First-principles data

crystal, symmetry, case, theory, remark, result, lab value
Y6Mg3ZnGa2, Cm, -, DFT-PBEsol, -, "speed of sound (longitudinal, polycrystalline) 4.547 km s⁻¹; polycrystalline transverse sound velocity 2.560 km s⁻¹; Debye characteristic temperature from elastic data 294.5 K", -
Ti5Hf2C2N5, P-1, "Va_N[0] center (next to 3 Hf and 3 Ti), 28-atom cell", DFT (LDA), -, DOS near E_F (about ±0.4 eV) 0.350 states/eV per atom, -
CdGeP2, Cm, -, hybrid DFT (HSE06), -, calculated band gap E_g 0.00 eV, CdGeP2 (I-42d): band gap = 1.8 eV
YLuTa2O8, C2, "Ir_Ta center (site 1 of 2), 1 in 4", DFT (r2SCAN), -, M_tot per cell 2 μB; largest local magnetic moment (spin contribution) 1.125 μB, -
CrFeCo2, I-4m2, "(100) face, 3.5 Å film", DFT (r2SCAN), -, magnetization M 2.70 μB/atom, -
ScNiSi3, Cmmm, "(100) face, 3.8 Å film", hybrid DFT (HSE06), -, calculated band gap E_g 0.00 eV, -
antiferrodistortive STO, -, "Co_Ti center, 1 in 8", DFT-PBEsol, doubtful, ΔE_sub 7.39 eV, -
NiV2S4, C2/m, "(010) face, 4.8 Å film", hybrid DFT (HSE06), -, DOS near E_F (about ±0.2 eV) 0.379 states/eV per atom, -
Mg2YPt9, P4/mmm, -, hybrid DFT (HSE06), -, DOS near E_F (about ±0.4 eV) 0.613 states/eV per atom, -
Y2Cu2Ga, C2/c, -, DFT-PBEsol, -, DOS near E_F (about ±0.2 eV) 0.763 states/eV per atom, -
CaAg4P2, P42/mnm, -, DFT-PBEsol, -, DOS near E_F (about ±0.4 eV) 0.163 states/eV per atom, -
Mg3Y3AuCu2, P31m, "Va_Cu[0] center, 27-atom cell, from the pure elements", DFT-PBEsol, -, defect formation enthalpy ΔH_f 1.04 eV, -